First-principles data

* γ-TeO₂, +2% uniaxial strain along [001]: r2SCAN cell volume per atom 16 Å^3/atom; vs lab value: unstrained TeO2 (P212121): volume = 15.23 Å³/atom (diffraction)
* rhombohedral HgAlSbSe (R3m, no. 160): PBEsol cell volume per atom 29 Å^3/atom
* RbAgHgS2 (I-4m2): PBEsol cell volume per atom 24 Å^3/atom
* orthorhombic Cu₂SnTe₃ (Imm2, no. 44), at 1 GPa: r2SCAN cell volume per atom 28 Å^3/atom
* Zr2SnSSe5 (Cm), +0.8% biaxial strain in the (001) plane: PET-MAD-S 1.6+D3(BJ) (machine-learned potential) cell volume per atom 26 Å^3/atom
* tetragonal AgCu (P4/mmm, no. 123), -2% uniaxial strain along [100]: PBEsol cell volume per atom 14 Å^3/atom
* cubic W₃Sn (Pm-3n, no. 223): r2SCAN cell volume per atom 17 Å^3/atom
* orthorhombic ScInO₃ (Pmn2₁, no. 31): r2SCAN cell volume per atom 11 Å^3/atom
* orthorhombic NaTaO₃ (Pnma, no. 62), at 3 GPa: HSE06 cell volume per atom 12 Å^3/atom; vs lab value: NaTaO3 (Pnma) at ambient pressure: volume = 12.54 Å³/atom (diffraction)
* NaTbSe2 (R-3m), +3% biaxial strain in the (11-20) plane: PBEsol cell volume per atom 26 Å^3/atom
* C6H4N2Se (P21/c), at 1.5 GPa: HSE06+D3(BJ) cell volume per atom 11 Å^3/atom; vs lab value: C6H4N2Se (P21/c) at ambient pressure: volume = 12.63 Å³/atom (291 K, diffraction)
* Pb3Sn2CdTe6 (C2/m), at 0.5 GPa: MACE-MPA-0 (machine-learned potential) cell volume per atom 33 Å^3/atom
* tetragonal Sc₃Rh₂Pt (P4/mmm, no. 123): LDA cell volume per atom 16 Å^3/atom
* rhombohedral BaIrF₆ (R-3m, no. 166): r2SCAN cell volume per atom 15 Å^3/atom; vs lab value: BaIrF6 (R-3): volume = 14.38 Å³/atom (293 K, diffraction)
* trigonal ordered Cs₀.₅Rb₀.₅CuSb₀.₅P₀.₅ (P-3m1, no. 164): r2SCAN cell volume per atom 29 Å^3/atom
* monoclinic LaRuPbSi (P2₁/m, no. 11): HSE06 cell volume per atom 22 Å^3/atom
* tetragonal Co₃CuAg₄ (P4/mmm, no. 123): SevenNet-0 (machine-learned potential) cell volume per atom 15 Å^3/atom
* tetragonal Sr₂SiO₄ (I4/mmm, no. 139): revTPSS cell volume per atom 12 Å^3/atom
* tetragonal Na₂SnBrI₃ (I4mm, no. 107), at 1.5 GPa: PET-OMAD-S (machine-learned potential) cell volume per atom 38 Å^3/atom
* body-centered cubic Ar: LDA cell volume per atom 31 Å^3/atom
* Hg2Be3Se3Te2 (Cm), -2% uniaxial strain along [010]: SevenNet-0 (machine-learned potential) cell volume per atom 24 Å^3/atom
* trigonal TiSi₃NbC₅ (P3m1, no. 156), +0.5% uniaxial strain along [0001]: CHGNet 0.3.0 (machine-learned potential) cell volume per atom 12 Å^3/atom
* Zr4Pt2NiPd (Pm): HSE06 cell volume per atom 18 Å^3/atom
* monoclinic Ba₃TaO₆ (C2/m, no. 12): PBEsol cell volume per atom 17 Å^3/atom
* tetragonal MgFe₂Pd₉ (I4/mmm, no. 139): EAM (force field) cell volume per atom 15 Å^3/atom
* hexagonal BaNi₂Si (P6₃/mmc, no. 194): HISS cell volume per atom 19 Å^3/atom
* tetragonal WCuNi₆ (P4/mmm, no. 123): PBEsol cell volume per atom 11 Å^3/atom
* orthorhombic UBC (Cmcm, no. 63), +2.4% biaxial strain in the (001) plane: HSE06 cell volume per atom 12 Å^3/atom
* In5GaN5As (P3m1): vdW-DF-cx cell volume per atom 17 Å^3/atom
* rhombohedral Rb₂O (R-3m, no. 166): PBEsol cell volume per atom 32 Å^3/atom; vs lab value: Rb2O (Fm-3m): volume = 25.52 Å³/atom (diffraction)
* CaMgAg2Al2 (P-3m1): PBEsol cell volume per atom 20 Å^3/atom
* tetragonal Ag₄CuAuNb₂Te₈ (I-4m2, no. 119): PET-OMat-S (machine-learned potential) cell volume per atom 32 Å^3/atom